| formula | space group | case | method | V/N [Å³/atom] | observed |
|---|---|---|---|---|---|
| FeS (ferrous sulfide) | P4/nmm | - | LDA | 15.0 | volume = 16.98 Å³/atom (diffraction) |
| GeSiC2 | P63mc | - | GFN1-xTB (tight binding) | 11.8 | - |
| ZnMgO2 | R3m | at p = 12 GPa | rigid-ion Morse (force field) | 11.0 | - |
| K3NaCu4Mo4N8 | I-4m2 | at 3 GPa | GGA-PBE | 15.8 | - |
| Ba2CaOsO6 | Fm-3m | - | GGA-PBE | 15.0 | volume = 14.60 Å³/atom (diffraction) |
| ZrHf3O8 | Pmm2 | - | GGA-PBE | 11.3 | - |
| stannite-type copper zinc tin sulfide | - | [001] axis strained uniaxially by +1.6% | r²SCAN | 19.9 | unstrained Cu2ZnSnS4 (I-4): volume = 20.02 Å³/atom (293 K, diffraction) |
| B2 RuNb | - | - | GGA-PBE | 16.1 | volume = 16.14 Å³/atom (diffraction) |
| Ga2AlAs3 | Imm2 | +0.8% biaxial strain in the (001) plane | GGA-PBEsol | 23.2 | - |
| Pt2Co2GeSi3 | Pm | - | RPBE | 14.2 | - |
| Sn2PbBaO6 | Amm2 | (001)-plane biaxial strain: -0.8% | vdW-DF-C09 | 14.1 | - |
| fcc indium | - | - | LDA | 24.9 | In (I4/mmm): volume = 25.49 Å³/atom (diffraction) |
| B1 zirconium mononitride | - | - | LAK | 12.4 | volume = 11.99 Å³/atom (diffraction) |
| D022 tantalum trialuminide | - | at p = 8 GPa | GGA-PBE | 15.1 | TaAl3 (I4/mmm) at ambient pressure: volume = 15.75 Å³/atom (293 K, diffraction) |
| HfC (hafnium monocarbide) | P63/mmc | NiAs-type starting geometry | GGA-PBE | 13.2 | - |
| Ti4Nb2C3N3 | Pm | +1.6% biaxial strain in the (001) plane | r²SCAN | 10.5 | - |